{"compound": "manganese uranium oxide (Mn₂UO₆)", "space_group": "P312", "method": "r2SCAN+U", "net magnetization [Bohr magnetons per atom]": 0.22}
{"compound": "Sr2Rh3ZnP4", "space_group": "C222", "method": "r2SCAN", "net magnetization [Bohr magnetons per atom]": 0.00}
{"compound": "rubidium nickel iodide (RbNiI₃)", "space_group": "P6₃/mmc", "method": "r2SCAN+rVV10", "net magnetization [Bohr magnetons per atom]": 0.00}
{"compound": "barium tungsten oxide (Ba₃WO₆)", "space_group": "R3̄", "method": "HSE06", "net magnetization [Bohr magnetons per atom]": 0.00}
{"compound": "cobalt manganese silicide (Co₂MnSi)", "space_group": "Pm3̄m", "method": "PBE", "net magnetization [Bohr magnetons per atom]": 1.25, "lab value": "Co2MnSi (L2_1 full Heusler, Fm-3m): saturation moment per atom = 1.275 μB"}
{"compound": "LiCrO4", "space_group": "Cmcm", "method": "r2SCAN", "net magnetization [Bohr magnetons per atom]": 0.17}
{"compound": "Fe₃(HPO₄)₂(OH)₅·2H₂O", "space_group": "P1", "method": "r2SCAN+U+rVV10", "net magnetization [Bohr magnetons per atom]": 0.00}
{"compound": "intermetallic Eu₂Pd₄PtAu", "space_group": "P4/mmm", "method": "r2SCAN", "remark": "the magnetic order is undecided", "net magnetization [Bohr magnetons per atom]": 0.00}
{"compound": "Cs2TiSiS6", "space_group": "P-1", "method": "r2SCAN+rVV10", "net magnetization [Bohr magnetons per atom]": 0.00}
{"compound": "NaNbF6", "space_group": "Fm-3m", "method": "r2SCAN+U", "net magnetization [Bohr magnetons per atom]": 0.00}
{"compound": "ruthenium beryllium silicide (RuBeSi)", "space_group": "Cmcm", "method": "r2SCAN", "net magnetization [Bohr magnetons per atom]": 0.00}
{"compound": "Ni4Mn5F18", "space_group": "P42/mnm", "method": "r2SCAN+U", "net magnetization [Bohr magnetons per atom]": 0.00}
{"compound": "intermetallic TiCo₂Pt", "space_group": "P4/mmm", "method": "r2SCAN", "net magnetization [Bohr magnetons per atom]": 0.46}
{"compound": "LiCa₃CCl₃", "space_group": "Pm3̄m", "method": "r2SCAN+rVV10", "net magnetization [Bohr magnetons per atom]": 0.00}
{"compound": "PNH₃Br₃", "space_group": "C2/m", "method": "r2SCAN+D4", "net magnetization [Bohr magnetons per atom]": 0.00}
{"compound": "NiO(OH)", "space_group": "Pmn2₁", "method": "r2SCAN+rVV10", "net magnetization [Bohr magnetons per atom]": 0.25}
{"compound": "palladium antimonide (Pd₃Sb)", "space_group": "I4/mcm", "method": "r2SCAN", "net magnetization [Bohr magnetons per atom]": 0.00}
{"compound": "Mn3Sn", "space_group": "P63/mmc", "method": "PBE", "net magnetization [Bohr magnetons per atom]": 0.00}
{"compound": "samarium rhenium manganese boride (Sm₂ReMnB₄)", "space_group": "P2₁/m", "method": "r2SCAN", "remark": "4f moments left out", "net magnetization [Bohr magnetons per atom]": 0.00}
{"compound": "potassium nickel telluride (KNi₂Te₂)", "space_group": "I4/mmm", "method": "LDA", "net magnetization [Bohr magnetons per atom]": 0.00}
{"compound": "lithium sulfide (Li₂S)", "space_group": "Pnma", "method": "r2SCAN", "net magnetization [Bohr magnetons per atom]": 0.00}
{"compound": "vaesite (NiS₂)", "method": "r2SCAN+rVV10", "net magnetization [Bohr magnetons per atom]": 0.00}
{"compound": "cesium lead fluoride (CsPb₂F₅)", "space_group": "P3̄m1", "method": "HSE06", "net magnetization [Bohr magnetons per atom]": 0.00}
{"compound": "titanium manganese nitride (Ti₅Mn₃N)", "space_group": "P4/mmm", "method": "r2SCAN", "remark": "the magnetic order is undecided", "net magnetization [Bohr magnetons per atom]": 0.00}